DFT results

With r2SCAN, we obtain for TiS2 (I4/m) a V/N of 22.6 Å³ per atom. Experiment gives TiS2 (C2/m) a volume of 39.12 Å³/atom (diffraction).

With LDA, we obtain for InCu4La (F-43m) a V/N of 15.9 Å³ per atom.

Calculations on Ni3CoSi8 (Pm-3m) (under uniaxial strain of -0.75% in the [110] direction) with LDA yield a V/N of 12.6 Å³ per atom.

Calculations on CsBr2 (C2/m) with PBEsol yield a V/N of 44.6 Å³ per atom.

With PBEsol, we obtain for Sn2Cu2Ca (C2/m) (under uniaxial strain of -1.5% in the [001] direction) a V/N of 20.6 Å³ per atom.

Calculations on ScGe (Cmcm) (biaxial ε∥ = +1.6%, (001) plane) with r2SCAN-L yield a V/N of 19.4 Å³ per atom.

Calculations on Au3Sb (I4/mmm) with vdW-DF-cx yield a V/N of 19.0 Å³ per atom.

With PBEsol+U, we obtain for LiScO2 (R-3m) a V/N of 12.4 Å³ per atom.

With PBEsol, we obtain for Pb2GeSn (Pmm2) a V/N of 34.8 Å³ per atom.

Calculations on RhAg (P-3m1) with LDA yield a V/N of 14.6 Å³ per atom.

Calculations on GaTaHf (P4/nmm) with PBEsol yield a V/N of 18.1 Å³ per atom.

With PET-OMat-S (machine-learned potential), we obtain for Ni3Pb (Pm-3m) a V/N of 13.7 Å³ per atom.

Calculations on Co2W (Immm) with PET-OMat-S (machine-learned potential) yield a V/N of 12.3 Å³ per atom.

With PBEsol, we obtain for LaMg (P4/nmm) a V/N of 29.0 Å³ per atom. Experiment gives LaMg (Pm-3m) a volume of 31.05 Å³/atom (diffraction).

Calculations on Pd3Pt (Cmmm) with r2SCAN yield a V/N of 15.0 Å³ per atom.

Calculations on AlW (P4/nmm) with HSE06 yield a V/N of 15.3 Å³ per atom.